Simulation summary

compound & symmetry & system & experiment & theory & result \\
\hline
Mg2Ag2Ga2SeS5 & P1 & - & - & PET-OMat-S (machine-learned potential) & E$_f$ -0.79 eV/atom \\
LiTlO & R-3m & - & - & HSE06+D3 & unit-cell parameter a 3.358 Å; length of lattice vector c 27.81 Å; mass density 8.341 g/cc; average distance from each atom to its closest neighbor 2.140 Å \\
Ca$_4$Li$_2$Na$_2$SbAsP$_2$ & No. 6 & - & - & HSEsol & m$_e$* 0.41 m0 \\
Hg4SeTe3 & R3m & - & - & DFT-HSE06 & computed band gap 0.00 eV \\
silicon (Si) & No. 12 & [100] axis strained uniaxially by -1% & unstrained Si (Fd-3m): volume = 20.02 Å³/atom (300 K, diffraction) & DFT-PBEsol & volume per atom 20.7 Å³/atom \\
Na$_2$RbCsSe$_2$ & No. 99 & - & - & DFT-HSE06 & computed E$_g$^dir 3.001 eV \\
CoCa$_2$O$_3$ & No. 71 & - & - & DFT-r2SCAN & mass density 4.238 g/cc; average distance from each atom to its closest neighbor 2.028 Å; unit-cell parameter a 3.289 Å; b-axis lattice constant 3.660 Å; length of lattice vector c 12.18 Å; average distance from the Co site to its 4 nearest neighbors 1.887 Å \\
Li$_5$Br$_4$F & No. 166 & - & - & DFT-PBEsol & computed band gap 4.36 eV \\